Computed values

Calculations on Ni3Fe9O16 in P2 with r2SCAN+U yield a largest atomic moment of 4.02 μB, a magnetisation of 0.00 T and a lead of parallel spins over the best other order of -164 meV per magnetic atom.
With GGA-PBE, we obtain for orthorhombic Ti2MnCo3Sb3 in Imm2 a largest atomic moment of 3.31 μB, a magnetisation of 0.23 T, a size of the spin polarisation at Fermi level of 100 % and a lead of parallel spins over the best other order of 7 meV per magnetic atom.
With r²SCAN, we obtain for rhombohedral Li4Co3Cr2O10 in R-3m a largest atomic moment of 2.05 μB, a magnetisation of 0.36 T, a size of the spin polarisation at Fermi level of 100 % and a lead of parallel spins over the best other order of 78 meV per magnetic atom.
Calculations on NbNiAl in Cmcm with r²SCAN yield a largest atomic moment of 0.38 μB, a magnetisation of 0.23 T and a size of the spin polarisation at Fermi level of 15 %.
Calculations on tetragonal neptunium monobismuthide in P4/mmm with GGA-PBE yield a largest atomic moment of 4.21 μB, a magnetisation of 0.98 T, a size of the spin polarisation at Fermi level of 88 % and a lead of parallel spins over the best other order of 15.4 meV per magnetic atom. Measurements on NpBi (Fm-3m) find an ordered moment of 2.42 μB (for Np).
With r2SCAN+rVV10, we obtain for cubic rubidium nickel tribromide in Pm-3m a largest atomic moment of 1.44 μB, a magnetisation of 0.00 T and a lead of parallel spins over the best other order of -255 meV per magnetic atom.
With r2SCAN+U, we obtain for orthorhombic ZnCoO2 in Pmc2_1 a largest atomic moment of 2.47 μB, a magnetisation of 0.00 T and a lead of parallel spins over the best other order of -29 meV per magnetic atom.
Calculations on hexagonal HfFe3B2 in P6/mmm with GGA-PBE yield a largest atomic moment of 0.98 μB, a magnetisation of 0.50 T, a size of the spin polarisation at Fermi level of 53 % and a lead of parallel spins over the best other order of 11 meV per magnetic atom.
With r2SCAN+U+rVV10, we obtain for trigonal manganese(I) chloride in P-3m1 a largest atomic moment of 4.41 μB, a magnetisation of 0.00 T and a lead of parallel spins over the best other order of -181.5 meV per magnetic atom.
Calculations on orthorhombic Cr3VSe2S4 in Imm2 with r²SCAN yield a largest atomic moment of 2.89 μB, a magnetisation of 0.66 T and a lead of parallel spins over the best other order of 14 meV per magnetic atom.
Calculations on orthorhombic NaNi2TeO6 in C222_1 with r2SCAN+U yield a largest atomic moment of 1.69 μB, a magnetisation of 0.00 T and a lead of parallel spins over the best other order of -2 meV per magnetic atom.
Calculations on Gd2Cl3 in C2/m with r2SCAN+rVV10 yield a largest atomic moment of 7.19 μB, a magnetisation of 0.00 T and a lead of parallel spins over the best other order of -64 meV per magnetic atom. In experiments on Gd2Cl3 (phase not stated), the ordered moment is 5.5 μB (single crystal, for Gd, Gd1 site (octahedra bases), not saturated at 14.5 K, neutron diffraction).
With r²SCAN, we obtain for tetragonal Cr3N2 in I4/mmm a largest atomic moment of 2.37 μB, a magnetisation of 0.48 T and a size of the spin polarisation at Fermi level of 26 %.
With r²SCAN, we obtain for rhombohedral FeCo7Cu in R3 a largest atomic moment of 2.94 μB, a magnetisation of 1.88 T, a size of the spin polarisation at Fermi level of 66 % and a lead of parallel spins over the best other order of 139.4 meV per magnetic atom.
Calculations on BaFe2As2 in I4/mmm with r2SCAN+rVV10 yield a largest atomic moment of 2.88 μB, a magnetisation of 0.00 T, a size of the spin polarisation at Fermi level of 0.0 % and a lead of parallel spins over the best other order of -271 meV per magnetic atom. As measured, it has an ordered moment of 0.87 μB (for Fe).
Calculations on tetragonal Rh2VSb in I4/mmm with r²SCAN yield a largest atomic moment of 1.93 μB, a magnetisation of 0.00 T, a size of the spin polarisation at Fermi level of 0.0 % and a lead of parallel spins over the best other order of -62 meV per magnetic atom.